{"compound": "LuAu2In", "space_group": "Fm-3m", "system": "-1.5% biaxial strain parallel to (001)", "method": "DFT (r2SCAN)", "volume [Å³/atom]": 20.2, "observed": "unstrained LuAu2In (Fm-3m): volume 19.84 Å³/atom (diffraction)"}
{"compound": "PbGeO3", "space_group": "Pm-3m", "system": "+1% uniaxial strain along [001]", "method": "DFT-PBEsol", "volume [Å³/atom]": 11.4, "observed": "unstrained PbGeO3 (R-3): volume 17.08 Å³/atom (293 K, diffraction)"}